{"compound": "D022 NbAl3", "system": "(110) in-plane biaxial strain of -2.4%", "method": "HSE06", "average volume per atom [Å^3/atom]": 15}
{"compound": "tetragonal MnGaGe", "space_group": "P4/nmm, #129", "method": "r2SCAN-L", "remark": "doubtful", "average volume per atom [Å^3/atom]": 15}
{"compound": "tetragonal YAsO2F2", "space_group": "P-4m2, #115", "method": "PBEsol", "average volume per atom [Å^3/atom]": 12}
{"compound": "orthorhombic MgCu2SiSe4", "space_group": "Pmn2_1, #31", "method": "HSE06", "average volume per atom [Å^3/atom]": 22, "measured": "volume 21.98 Å³/atom (293 K, diffraction)"}